First-principles data

When the $\mathrm{Mg_{Cr}}$ defect in L12 CrPt$_3$ (1 of 8 replaced) is calculated with HSEsol, the maximum atom-resolved spin moment is 3.365 Bohr magnetons.

When the $\mathrm{N_{O}}$ defect (5-fold site) in Ca$_6$TiO$_8$ [#225] (12.5% N doping) is calculated with HSE06 (remark: doubtful: two programs disagree under PBEsol), the maximum atom-resolved spin moment is 0.514 Bohr magnetons.

We ran LDA on alpha-Cu$_3$V$_2$O$_8$ [#2] and found that its maximum atom-resolved spin moment is 0.589 Bohr magnetons.

When a neutral Al vacancy (site 1 of 4) in ScAlN2 [Pm] (32-atom cell) is calculated with GGA-PBEsol, the maximum atom-resolved spin moment is 0.434 Bohr magnetons.

We ran DD-r²SCANH on the $\mathrm{Cu_{Ni}}$ defect in ilmenite NiTiO$_3$ [#148] (12.5% Cu doping) (remark: not the ground state) and found that its maximum atom-resolved spin moment is 1.707 Bohr magnetons.

We ran r²SCAN+SOC on RbTbCdTe$_3$ [#63] (remark: not the ground state; doubtful) and found that its maximum atom-resolved spin moment is 5.771 Bohr magnetons and its max. abs. orbital moment on a single atom is 0.414 Bohr magnetons.

We ran GGA-PBEsol on the $\mathrm{Fe_{Mn}}^{0}$ defect in MnFeGa [#107] (27 atoms/cell) (remark: doubtful) and found that its maximum atom-resolved spin moment is 1.241 Bohr magnetons.

When Y3RuO7 [C2221] is calculated with BEEF-vdW (remark: not the ground state), the maximum atom-resolved spin moment is 2.011 Bohr magnetons.

We ran MGGAC on Cs6Tl3Ti3Br17Cl [I4mm] and found that its maximum atom-resolved spin moment is 0.944 Bohr magnetons.

We ran r²SCAN+D3(BJ) on the $\mathrm{Mg_{Na}}$ defect in CsNaPH [#156] (1 of 9 replaced) (remark: doubtful: the result may have an error that comes from the set-up or the analysis) and found that its maximum atom-resolved spin moment is 0.118 Bohr magnetons.

When Rb$_2$LiCrI$_6$ [#164] is calculated with GGA-PBEsol, the maximum atom-resolved spin moment is 3.028 Bohr magnetons.

When Mn3Si2Te6 [P-31c] is calculated with GAM (remark: not the ground state), the maximum atom-resolved spin moment is 4.431 Bohr magnetons. In experiments on Mn3Si2Te6 (P-31c), the ordered moment is 4.55 μB (for Mn, neutron diffraction).

When ordered USi$_{0.5}$Ge$_{0.5}$O$_4$ [#82] is calculated with HISS, the maximum atom-resolved spin moment is 1.716 Bohr magnetons.

When the (010) surface of BaNiF$_4$ [#36] (7.2 Å thick) is calculated with HSE06, the maximum atom-resolved spin moment is 1.798 Bohr magnetons.

When Li$_2$OsCl$_6$ [#148] is calculated with r²SCAN+SOC, the maximum atom-resolved spin moment is 1.409 Bohr magnetons and the max. abs. orbital moment on a single atom is 0.462 Bohr magnetons.

We ran r²SCAN+rVV10 on the (010) surface of Ag2MnCr2S6 [C2/m] (15.4 Å film) and found that its maximum atom-resolved spin moment is 3.302 Bohr magnetons.

When GdNbO4 [C2/c] is calculated with LDA+U, the maximum atom-resolved spin moment is 6.859 Bohr magnetons.

We ran HSE06 on a freestanding sheet of beta-H$_2$CoO$_2$ (layer number N = 1) and found that its maximum atom-resolved spin moment is 2.722 Bohr magnetons.

We ran GGA-PBEsol on the (001) surface of CrAg$_8$ [#139] (8.1 Å thick) and found that its maximum atom-resolved spin moment is 4.104 Bohr magnetons.

We ran optB88-vdW on the $\mathrm{As_{S}}$ defect (next to 2 Au) in LaAuS$_2$ [#7] (1 of 16 replaced) (remark: doubtful: the result may have an error that comes from the set-up or the analysis) and found that its maximum atom-resolved spin moment is 0.272 Bohr magnetons.

When SrNiF$_4$ [#36] is calculated with r²SCAN+rVV10 (remark: not the ground state), the maximum atom-resolved spin moment is 1.762 Bohr magnetons.

We ran HLE16 on the $\mathrm{N_{O}}$ defect (2-fold site) in NaBiHf$_2$O$_6$ [#146] (1 of 18 replaced) (remark: doubtful: differences from other cells or methods may come from unequal k-meshes, smearings or other settings) and found that its maximum atom-resolved spin moment is 0.632 Bohr magnetons.

When the (010) surface of double perovskite Ca$_2$NiWO$_6$ (11.0 Å thick) is calculated with r²SCAN, the maximum atom-resolved spin moment is 1.678 Bohr magnetons.

We ran PBEsol+D3(BJ) on the $\mathrm{P_{In}}^{0}$ defect (site 2 of 3) in ordered In$_{0.75}$Ga$_{0.25}$P [#24] (32 atoms/cell) and found that its maximum atom-resolved spin moment is 0.000 Bohr magnetons.